Ga₂CoIr [P4/mmm] | MACE-MPA-0 (machine-learned potential) (remark: without LO-TO splitting) | highest Γ-point phonon frequency 231 1/cm
CaC₂ [I4/mmm] | PBEsol (remark: without LO-TO splitting) | highest Γ-point phonon frequency 1862 1/cm [observed: highest zone-centre phonon 1858 cm⁻¹ (Raman)]
CuPd₃Co₄ [Immm] | MACE-MPA-0 (machine-learned potential) (remark: without LO-TO splitting) | highest Γ-point phonon frequency 223 1/cm
UNi5 [F-43m], +3% biaxial strain in the (001) plane | r2SCAN (remark: without LO-TO splitting) | highest Γ-point phonon frequency 388 1/cm
AgWHf [P4/nmm] | PBEsol (remark: without LO-TO splitting) | highest Γ-point phonon frequency 210 1/cm
MoCaF₆ [R3̄m] | SevenNet-0 (machine-learned potential) (remark: without LO-TO splitting) | highest Γ-point phonon frequency 594 1/cm
Mn2Al [I4/mmm] | PBEsol (remark: without LO-TO splitting) | highest Γ-point phonon frequency 393 1/cm
ZnPtHfMg [P4₂/mmc] | PBEsol (remark: without LO-TO splitting) | highest Γ-point phonon frequency 277 1/cm
Ag₂BeGeTe₃S [P1] | MACE-MPA-0 (machine-learned potential) (remark: without LO-TO splitting) | highest Γ-point phonon frequency 458 1/cm
HfLiRbF₆ [P312] | PBEsol (remark: without LO-TO splitting) | highest Γ-point phonon frequency 588 1/cm
NbSr₂O₄ [I4/mmm] | PBEsol (remark: without LO-TO splitting) | highest Γ-point phonon frequency 629 1/cm
Co₂BeSi [P4/mmm] | PET-OMat-S (machine-learned potential) (remark: without LO-TO splitting) | highest Γ-point phonon frequency 486 1/cm
C₂₄H₁₀F₂₄N₁₀Co₂ [P1̄] | rVV10 (remark: without LO-TO splitting) | highest Γ-point phonon frequency 3221 1/cm
C₂₀H₁₈F₂N₂O₄ [P1̄], under an applied pressure of 0.5 GPa | r2SCAN+D3(BJ) (remark: without LO-TO splitting) | highest Γ-point phonon frequency 3262 1/cm
Co2NiSn [P4/mmm], on the lattice of Pd2NiSn | r2SCAN (remark: doubtful; without LO-TO splitting) | highest Γ-point phonon frequency 200 1/cm
SnZn₃Ir₄ [I4/mmm] | SevenNet-0 (machine-learned potential) (remark: without LO-TO splitting) | highest Γ-point phonon frequency 213 1/cm
Ga₂Li₂O₃Te [C2] | SevenNet-0 (machine-learned potential) (remark: without LO-TO splitting) | highest Γ-point phonon frequency 598 1/cm
Rh₂LaP [Cmmm] | MACE-MPA-0 (machine-learned potential) (remark: without LO-TO splitting) | highest Γ-point phonon frequency 413 1/cm
CrFe3 [Pmmn] | r2SCAN (remark: without LO-TO splitting) | highest Γ-point phonon frequency 306 1/cm
Cu₂Pt₉Cr [P4/mmm] | r2SCAN (remark: doubtful; without LO-TO splitting) | highest Γ-point phonon frequency 213 1/cm
Ta8Cr [I4/mmm] | PET-OMat-S (machine-learned potential) (remark: without LO-TO splitting) | highest Γ-point phonon frequency 188 1/cm
ZnCu₂Pd₆ [Fmmm] | PBEsol (remark: without LO-TO splitting) | highest Γ-point phonon frequency 227 1/cm
In₄AgCuNi₆ [I4/mmm] | PET-OMat-S (machine-learned potential) (remark: without LO-TO splitting) | highest Γ-point phonon frequency 221 1/cm
Ni₄Ir₃ [Imm2] | SevenNet-0 (machine-learned potential) (remark: without LO-TO splitting) | highest Γ-point phonon frequency 241 1/cm
Sn₃Au₂Ni₂ [Amm2] | PET-OMat-S (machine-learned potential) (remark: without LO-TO splitting) | highest Γ-point phonon frequency 199 1/cm
TiNi5 [P63/mmc] | PET-OMat-S (machine-learned potential) (remark: without LO-TO splitting) | highest Γ-point phonon frequency 438 1/cm
cubic ZnKF₃ | PBEsol (remark: without LO-TO splitting) | highest Γ-point phonon frequency 422 1/cm [observed: highest zone-centre phonon 408.1 cm⁻¹ (single crystal, infrared reflectivity at room temperature)]
Ga₂Ti₃ [P4/mbm] | HSE06 (remark: without LO-TO splitting) | highest Γ-point phonon frequency 350 1/cm
PbBaBr [R3̄m] | vdW-DF-cx (remark: without LO-TO splitting) | highest Γ-point phonon frequency 125 1/cm
NiIr2Si2 [P-3m1] | r2SCAN (remark: without LO-TO splitting) | highest Γ-point phonon frequency 382 1/cm
Al₂SbAsS₆Se₂ [P1] | PET-MAD-S 1.6 (machine-learned potential) (remark: without LO-TO splitting) | highest Γ-point phonon frequency 462 1/cm
ordered Hf₀.₇₅Ti₀.₂₅S₀.₅Se₁.₅ [P3m1] | MACE-MPA-0+D3(BJ) (machine-learned potential) (remark: without LO-TO splitting) | highest Γ-point phonon frequency 313 1/cm